DFT (PBEsol) predicts that Zn3S2Te [No. 186] has a formation enthalpy of -0.62 eV/atom.
DFT (PBEsol) predicts that Al2NiAgTi2 [No. 187] has a bulk modulus of 134 GPa.
DFT (PBEsol) gives Na2CdCl4 [Cmmm] a lowest q = 0 optical phonon frequency ν_opt (minus sign if imaginary) of 61.51 cm^-1, a ⟨ε∞⟩ of 2.776 and a directionally averaged long-wavelength refractive index of 1.666.
DFT-LDA predicts that Sc3Zr [P4/mmm] has a near-Fermi-level density of states (DOS, window half-width ≈ 0.2 eV) of 1.415 states/eV per atom, an average Fermi velocity of 2.382 10⁵ m/s, an isotropic shear modulus μ (Hill approximation) of 31.38 GPa, a Young's modulus (Voigt–Reuss–Hill average) of 81.57 GPa, an elastic tensor component C11 of 121.1 GPa and an elastic tensor component C12 of 26.66 GPa.
In experiments on CdSe (P63mc), the volume is 28.05 Å³/atom (diffraction). DFT (PBEsol) predicts that CdSe [Fm-3m] has a volume per atom of 22.4 Å³ per atom.
HSE06 hybrid DFT gives rutile VO2 (ε_[110] = +1%, uniaxial) a magnetic moment per atom of 0.33 μ_B/atom.
DFT (PBEsol) gives VCu3 [I4/mmm] (on the lattice of VNi3) a magnetic moment per atom of 0.16 μ_B/atom.
rVV10 predicts that beta-C2H2O4 (at 2 GPa) has a lowest q = 0 optical phonon frequency ν_opt (minus sign if imaginary) of 83.98 cm^-1.
SevenNet-l3i5 (machine-learned potential) predicts that Al4ScSb5 [No. 82] (remark: without LO-TO splitting) has a highest phonon wavenumber at q = 0 (without LO–TO splitting) of 269 cm^-1.
Experiment gives unstrained Zr3N4 (cubic Th3P4 type, I-43d) a band gap of 1.6 eV (direct; spectroscopy combined with theory, soft X-ray spectroscopy). HSE06 hybrid DFT gives Zr3N4 [No. 166] (+1.6% biaxial strain parallel to (0001), zero out-of-plane strain) a computed electronic band gap of 2.01 eV.
r2SCAN meta-GGA predicts that LiAgTe [No. 62] has a volume per atom of 23.5 Å³ per atom.
HSE06 hybrid DFT gives SrSbAs [No. 63] (with the lattice vectors of SrBiAs) a computed electronic band gap of 0.00 eV.